First-principles data

formula	symmetry	theory	remark	total magnetic moment per atom [μ_B/atom]	observed
Ti5NbSb2	P-4m2	PBE	-	0.00	-
H	P63/mmc	r2SCAN+rVV10	-	0.00	-
Ni2PdF6	P42/mnm	r2SCAN+U	-	0.00	-
Cd(NH2)I	Pmm2	optB86b-vdW	-	0.00	-
Fe5Co4Sn	R-3m	r²SCAN	-	2.20	-
LiH4BO4 (lithium tetrahydroxyborate)	C2	vdW-DF-cx	-	0.00	-
InCl	Cmcm	r2SCAN+rVV10	-	0.00	-
KCoAsO4	R-3	r²SCAN	the magnetic order is undecided	0.43	saturation moment per atom 0.3143 μB (powder, in a saturating field, 2 K, SQUID magnetisation)
Li3W3N5	R3m	r²SCAN	-	0.00	-
BeMnSiTe4	I-4	r2SCAN+rVV10	-	0.00	-
BaHgSn	Pnma	r²SCAN	-	0.00	-
Rb2O (rubidium(I) oxide)	I4/m	r2SCAN+rVV10	-	0.00	-